DFT results

Q: What does DFT (PBEsol) give for ZnGa2SiAs4 [I-42m]?
A: The calculated energy band gap is 0.77 eV.

Q: What does PET-OMat-S (machine-learned potential) give for Y5InN6 [P2/m] ((010) in-plane biaxial strain of +1.6%)?
A: The strain energy is 7.051 meV/atom and the mean biaxial stress (tension positive) is 4.876 GPa.

Q: What does DFT (PBEsol) give for LiBa2CuSb2 [P-6m2]?
A: The GH is 28.74 GPa, the E_Hill is 69.94 GPa, the elastic modulus C11 is 87.83 GPa, the elastic modulus C12 is 21.96 GPa and the elastic modulus C13 is 24.61 GPa.

Q: What does HISS give for Cd4SnSe5 [I4/mmm] (+2% axial strain in the [110] direction)?
A: The V/N is 23.8 Å^3/atom.

Task: estimate the hybrid DFT (HSE06) result for Cd4TeO3 [P-43m] (remark: doubtful: it includes the strain energy of another functional's geometry).
Answer: formation energy from the elements -0.74 eV atom⁻¹

Task: estimate the PET-OMAD-S (machine-learned potential) result for NbTi2Ru3 [P4/mmm] (in the ZrTi2Ru3 lattice).
Answer: lowest Γ-point phonon frequency excluding acoustic modes (imaginary reported as negative) 98.11 cm⁻¹

Q: What does PBEsol+D3 give for AsH [Cm] (remark: doubtful: it relaxed to a cell whose proportions differ from the given one's by over 8%)?
A: The V/N is 14.7 Å^3/atom.

Task: estimate the MACE-MPA-0 (machine-learned potential) result for Ga3Al2P3As2 [Imm2].
Answer: formation energy from the elements -0.47 eV atom⁻¹

Task: estimate the DFT (PBEsol) result for Ba2CN2Br2 [C2/m] (-0.5% biaxial strain in the (001) plane).
Answer: static dielectric constant κ 8.2

Q: What does DFT (r2SCAN) give for Mg5STe4 [I-4]?
A: The formation energy from the elements is -1.16 eV atom⁻¹.

Q: What does DFT (PBEsol) give for BeAg2TiSe4 [I-42m] (remark: doubtful)?
A: The static dielectric constant κ is 14.0.

Experiment gives ZnO (P63mc) a highest zone-centre phonon of 552 cm⁻¹ (the silent B1 mode, at 10 K, by inelastic neutron scattering, on a single crystal).
Q: What does MACE-MPA-0 (machine-learned potential) give for zinc oxide ((10-10) in-plane biaxial strain of +2.4%) (remark: without LO-TO splitting)?
A: The top zone-centre optical mode is 487 cm⁻¹.

Q: What does MACE-MPA-0 (machine-learned potential) give for strontium carbonate [R3m] ((11-20) in-plane biaxial strain of -1.5%)?
A: The strain energy is 1.882 meV/atom and the mean biaxial stress (tension positive) is -1.503 GPa.

Task: estimate the optPBE-vdW result for VMn3In2C2 [P3m1].
Answer: formation energy from the elements -0.11 eV atom⁻¹

Task: estimate the DFT (r2SCAN) result for HfNbCN [R3m].
Answer: ρλ figure of merit for basal-plane transport 7.663 10⁻¹⁶ Ω m² and ρ0λ along c 15.06 10⁻¹⁶ Ω m²

Task: estimate the HSE06+D3(BJ) result for indium monoselenide [I4/mmm] (remark: doubtful: it includes the strain energy of another functional's geometry).
Answer: relative energy E_rel (reference: R3m structure) 14.80 meV/atom

Q: What does DFT (PBEsol) give for Sc2CuPd [Fm-3m] (remark: without LO-TO splitting)?
A: The top zone-centre optical mode is 242 cm⁻¹.

Task: estimate the PET-OMat-S (machine-learned potential) result for Zr2W2C3 [R-3m].
Answer: K0 246 GPa

Q: What does MACE-MPA-0 (machine-learned potential) give for Cd4Zn2Al [I4/mmm] (remark: doubtful: it relaxed to a cell whose proportions differ from the given one's by over 8%)?
A: The K0 is 43 GPa.

Q: What does DFT (PBEsol) give for Cu2CdSiSeTe3 [Cm] (remark: doubtful: the gap is so narrow that the bands may be inverted)?
A: The me* is 0.05 m_e.

Q: What does hybrid DFT (HSE06) give for SnGe2SiO8 [Cmmm]?
A: The calculated energy band gap is 3.85 eV.

Q: What does DFT (r2SCAN) give for CsKBe2Br6 [Cm] ((100) in-plane biaxial strain of +0.75%)?
A: The unit-cell edge length a is 14.08 Å, the cell length b is 7.477 Å, the lattice constant c is 6.214 Å, the mass per unit volume is 3.398 g/cc, the mean nearest-neighbor separation is 2.434 Å and the shortest Br–neighbor distance in the first coordination shell is 2.150 Å.

Q: What does AM05 give for TaPdS2 [R-3m]?
A: The electronic density of states near the Fermi level (within about 0.2 eV) is 0.309 states/eV per atom, the mean carrier speed at the Fermi energy is 5.092 10⁵ m/s, the directionally averaged bare plasma frequency is 3.538 eV, the ħω_p,ab is 4.028 eV, the unscreened plasma frequency along c is 2.259 eV and the orientation-averaged ρλ product is 22.35 10⁻¹⁶ Ω m².

Task: estimate the DFT-LDA result for AgBa2Br5 [C2/c].
Answer: directional harmonic mean hole mass ⟨1/mh*⟩⁻¹ 0.936 m_e

Q: What does DFT-LDA give for CoGaSn [F-43m]?
A: The elastic modulus C44 is 48.41 GPa, the ν_VRH is 0.337, the aggregate compressional wave velocity VP is 4.850 km s⁻¹, the aggregate shear-wave velocity VS is 2.407 km s⁻¹ and the Debye temperature from elastic constants is 317.6 K.

Q: What does rVV10 give for HfMoWO8 [P3m1] (remark: doubtful: it relaxed to a cell whose proportions differ from the given one's by over 8%)?
A: The V/N is 16.0 Å^3/atom.

Task: estimate the SOGGA11 result for Ca2AuP [Fm-3m].
Answer: K0 47 GPa

Q: What does DFT (PBEsol) give for Sn2GeSiO8 [Cmmm]?
A: The formation energy from the elements is -1.91 eV atom⁻¹.

Q: What does DFT (PBEsol) give for CaPbC4N4S4 [C2]?
A: The GH is 16.01 GPa, the E_Hill is 40.85 GPa, the ν_VRH is 0.276, the aggregate compressional wave velocity VP is 3.992 km s⁻¹ and the aggregate shear-wave velocity VS is 2.220 km s⁻¹.

Task: estimate the DFT (r2SCAN) result for Zr3TiN4O2 [Amm2] (remark: doubtful).
Answer: me* 0.39 m_e

Q: What does DFT (r2SCAN) give for SrZnInAl2 [Imm2]?
A: The λe-ph is 0.227 and the electronic MFP λe (T = 300 K) is 20.14 nm.

Q: What does DFT (PBEsol) give for Ba2MgSeO6 [Fm-3m] (in the Ba2MgTeO6 lattice)?
A: The calculated smallest direct gap is 0.503 eV.